| formula | symmetry | case | functional | remark | magnetic moment [μB/atom] | lab value |
|---|---|---|---|---|---|---|
| Mn<sub>3</sub>CoSn<sub>4</sub> | P4/mmm, No. 123 | - | MS0 | - | 1.6 | - |
| L10 PtFe | P4/mmm, No. 123 | (001) plane strained biaxially by +1.6% | optB88-vdW | not the ground state | 0.0 | unstrained PtFe (P4/mmm): net moment = 1.7 μB/atom |